At the MACE-MPA-0 (machine-learned potential) level, Li2ZrN2 (P-3m1) shows a bulk modulus B0 of 145 GPa. According to DFT-r2SCAN, O3-potassium chromium disulfide has a bulk modulus B0 of 61 GPa. At the DFT-r2SCAN level, cubic MoTi (Pm-3m) shows a bulk modulus B0 of 180 GPa. At the PET-OMAD-S (machine-learned potential) level, triclinic SnCd4GeSi2N8 (P1) shows a bulk modulus B0 of 155 GPa. At the DFT-r2SCAN level, Sc3SnC (Pm-3m) (on the lattice of Sc3AlC) shows a bulk modulus B0 of 113 GPa. At the DFT-PBEsol level, Ba2SbTaO6 (P4/mmm) shows a bulk modulus B0 of 130 GPa. According to PET-OMat-S (machine-learned potential), trigonal CrWTaC (P-3m1) has a bulk modulus B0 of 195 GPa. At the MACE-MPA-0 (machine-learned potential) level, hexagonal Fe3Cr3Ge2 (P-6m2) shows a bulk modulus B0 of 147 GPa. At the PET-MAD-S 1.6 (machine-learned potential) level, delta-niobium nitride shows a bulk modulus B0 of 250 GPa. As measured, it has a bulk modulus of 319 GPa (on a polycrystal). According to PET-OMat-S (machine-learned potential), Ni3AgInBi (P3m1) has a bulk modulus B0 of 106 GPa. According to PBE+U, rhombohedral ZrPbLa2O6 (R-3) has a bulk modulus B0 of 87 GPa. At the PET-OMAD-S (machine-learned potential) level, Hg6Sn2Se7Te (Pm) shows a bulk modulus B0 of 42 GPa. At the SevenNet-l3i5 (machine-learned potential) level, orthorhombic Zn3CdO4 (Amm2) shows a bulk modulus B0 of 108 GPa. At the SevenNet-0 (machine-learned potential) level, tetragonal V2Ni2N (P4/mmm) shows a bulk modulus B0 of 221 GPa. At the DFT-PBEsol level, trigonal Al2AsSb (P3m1) shows a bulk modulus B0 of 61 GPa. At the DFT-PBE level, Sr2CP2Cl2 (C2/m) shows a bulk modulus B0 of 31 GPa. At the DFT-PBE level, rock-salt aluminum arsenide (Fm-3m) shows a bulk modulus B0 of 82 GPa. In the lab, AlAs (zincblende, F-43m) shows a bulk modulus of 77 GPa. According to SevenNet-0 (machine-learned potential), HfMoN2 (Pmm2) has a bulk modulus B0 of 338 GPa. According to PET-OMAD-S (machine-learned potential), ScTi3N4 (Pm-3m) (on the lattice of ScIn3N4) has a bulk modulus B0 of 96 GPa. According to DFT-PBEsol, orthorhombic ZnMg3O4 (Cmmm) has a bulk modulus B0 of 167 GPa. According to DFT-PBEsol, Na6SbBi (P-6m2) has a bulk modulus B0 of 19 GPa. At the GFN1-xTB (tight binding) level, trigonal Al2InP3 (P3m1) shows a bulk modulus B0 of 69 GPa. At the MACE-MPA-0 (machine-learned potential) level, hexagonal TaSiC2 (P63mc) shows a bulk modulus B0 of 165 GPa. According to SevenNet-l3i5 (machine-learned potential), orthorhombic aluminum tantalate (AlTaO4) (Pnc2) has a bulk modulus B0 of 200 GPa.